Calculated properties

| compound | symmetry | system | theory | result | measured |
|---|---|---|---|---|---|
| Ti8Si5Ge3 | Pm | -1% biaxial strain in the (001) plane | MACE-MPA-0 (machine-learned potential) | cell volume per atom 15 Å^3/atom | - |
| alpha′-Ag3In | Pm-3m | +0.8% isotropic strain within the (111) plane | PET-OMAD-S (machine-learned potential) | cell volume per atom 18 Å^3/atom | unstrained Ag3In (Pm-3m): volume 17.79 Å³/atom (diffraction) |
| CaWO4 | I41/a | -2% biaxial strain in the (001) plane | PBE | hole effective mass m_h* harmonically averaged over directions 2.159 m₀; energy relative to the unstrained structure 5.953 meV per atom; mean biaxial stress (tension positive) -3.417 GPa | - |
| ordered Cd0.5Zn0.5S | P-4m2 | [100] axis strained uniaxially by -4.5% | Stillinger-Weber (force field) | energy relative to the unstrained structure 14.14 meV per atom; tension-positive uniaxial stress -4.136 GPa | - |